## Mo2RuAl9 in P312
HSE06 results
volume: 14.9 Å³/atom

## Ca4TeO3 in Pm-3m
SOGGA results
volume: 19.1 Å³/atom

## LaLuO3 in Pnma
PBEsol results
volume: 14.4 Å³/atom

## alpha-Ti, uniaxial strain ∥ [11-20]: -0.5%
GFN1-xTB (tight binding) results
volume: 18.3 Å³/atom
experimental value: unstrained Ti (P63/mmc): volume = 17.66 Å³/atom (diffraction)

## HfAgNiAl in P6_3mc
r²SCAN results
volume: 16.2 Å³/atom

## Ti2CuAl9 in P-3m1
r2SCAN-L results
volume: 15.2 Å³/atom

## RbVI3 in P6_3/mmc
MACE-MPA-0 (machine-learned potential) results
remark: not the ground state
volume: 40.4 Å³/atom
experimental value: RbVI3 (P63cm): volume = 37.76 Å³/atom (diffraction)

## Ga3AlP4 in P-4m2, +1.5% biaxial strain in the (001) plane
GFN1-xTB (tight binding) results
volume: 22.6 Å³/atom

## Y3Ag2In in P4/mmm
r2SCAN+SOC results
volume: 24.7 Å³/atom

## Zr2TaNbGe2 in P-4m2
HSE06 results
volume: 18.5 Å³/atom

## SrCaIr4Ge4 in Cmmm, +1.5% biaxial strain in the (001) plane
PET-OMat-S (machine-learned potential) results
volume: 19.3 Å³/atom

## HgGaAlS3Se in P1
SevenNet-l3i5+D3(BJ) (machine-learned potential) results
volume: 23.0 Å³/atom

## ZrNiCuZn in F-43m
PBEsol results
volume: 14.0 Å³/atom

## KSrBiI6 in P312
WC results
volume: 47.4 Å³/atom

## TaNiSi in F-43m, at 5 GPa
PBEsol results
volume: 14.4 Å³/atom

## YPt2Si2 in I4/mmm
LDA results
volume: 16.5 Å³/atom

## PdNiGe in P4/nmm, -1% uniaxial strain along [001]
r²SCAN results
volume: 13.5 Å³/atom

## V5Au in Cmmm
PBEsol results
volume: 13.5 Å³/atom

## Sc2Zn in Cmcm
PET-OMat-S (machine-learned potential) results
volume: 20.7 Å³/atom

## CsAgI2 in P4/nmm
r²SCAN results
volume: 43.3 Å³/atom

## B2BrI5 in Pm, at 4 GPa
PET-OMat-S+D3(BJ) (machine-learned potential) results
volume: 28.8 Å³/atom

## B20 NiSi in P2_13
PET-OMAD-S (machine-learned potential) results
volume: 11.2 Å³/atom
experimental value: NiSi (Pnma): volume = 12.10 Å³/atom (diffraction)

## FeNiSi2 in P4/mmm
PBEsol results
volume: 10.6 Å³/atom

## ZnCN2 in R-3m
PBEsol results
volume: 10.5 Å³/atom
experimental value: ZnCN2 (I-42d): volume = 13.16 Å³/atom (293 K, diffraction)